RbKRe₄As₄ (C2/m) was studied in SevenNet-0 (machine-learned potential) (remark: doubtful: it relaxed to a cell whose proportions differ from the given one's by over 8%), where its atomic volume equals 23.8 Å3/atom.
Within CHGNet 0.3.0+D3(BJ) (machine-learned potential), delta-GaSe (P6₃mc) (+1.2% isotropic strain within the (0001) plane) is found to have an atomic volume of 24.1 Å3/atom. Experimentally, unstrained GaSe (P63mc) has a volume of 24.41 Å³/atom (diffraction).
Within DFT (r2SCAN), Co₂Ni₃Si₁₀ (I4/mmm) is found to have an atomic volume of 12.7 Å3/atom.
Ag₃In₃SnSb (Pm) (-1.2% isotropic strain within the (010) plane) was studied in DFT (PBE), where its atomic volume equals 24.6 Å3/atom.